Computed values

| Crystal | Space group | Case | Method | Remark | Result | experiment |
|---|---|---|---|---|---|---|
| trigonal titanium aluminum nitride (Ti<sub>3</sub>AlN<sub>4</sub>) | #156 | (11-20)-oriented surface, 8.0 Å slab | PBEsol | - | density of electronic states g(E) within roughly 0.2 eV on either side of the Fermi level 0.418 states/eV per atom | - |
| orthorhombic BrCl<sub>3</sub>N<sub>4</sub>Ti<sub>4</sub> | #42 | - | r2SCAN+D3(BJ)-ATM | - | formation energy -1.82 eV per atom | - |
| Ga6AsSb5 | Cm | - | r²SCAN | - | mean atomic volume 27.8 A^3/atom | - |
| monoclinic Al<sub>3</sub>In<sub>2</sub>P<sub>3</sub>Sb<sub>2</sub> | #8 | - | PBE | - | formation energy referenced to the Cm phases of In<sub>5</sub>P<sub>3</sub>Sb<sub>2</sub> and Al<sub>5</sub>P<sub>3</sub>Sb<sub>2</sub> 18.00 meV/atom | - |
| monoclinic SSe<sub>3</sub>W<sub>2</sub> | #12 | 2D form, 1-layer-thick film | PBE+D3(BJ) | doubtful | ionization energy 5.03 eV | - |
| cubic SZn (110) surface | - | 15.4 Å slab | r²SCAN | - | electron affinity 3.45 eV | electron affinity = 3.8 eV ((110) face, photoemission ionisation energy minus band gap) |
| tetragonal Fe-Co-Ni compound Fe<sub>2</sub>CoNi<sub>2</sub> (110) surface | #139 | 3.5 Å slab | PBEsol | - | work function Φ 4.82 eV | - |
| trigonal Mo<sub>3</sub>S<sub>6</sub>Se<sub>2</sub>Ta | #156 | - | PBE+D3(BJ) | - | unit-cell edge length a 3.220 Å; lattice parameter c 24.36 Å | - |
| GeSi2 | P3m1 | (11-20) surface, 7.8 Å film, hydrogen-capped | PBE | - | ionization energy 4.64 eV | - |
| orthorhombic aluminum niobium oxide (AlNbO<sub>4</sub>) | #60 | - | PBEsol | - | calculated band-gap energy 2.75 eV | - |
| LaAlGe | I41md | (110) surface, 6.2 Å film | PBE | - | mean nearest-neighbour (NN) spacing 2.696 Å; slab thickness between the outermost nuclei 4.481 Å; minimum atomic pair distance r<sub>min</sub> 2.472 Å | - |
| BaPb3 | R-3m | - | PBE+D3(BJ) | doubtful: it includes the strain energy of another functional's geometry | formation energy -0.39 eV per atom | formation enthalpy = -176 kJ/mol |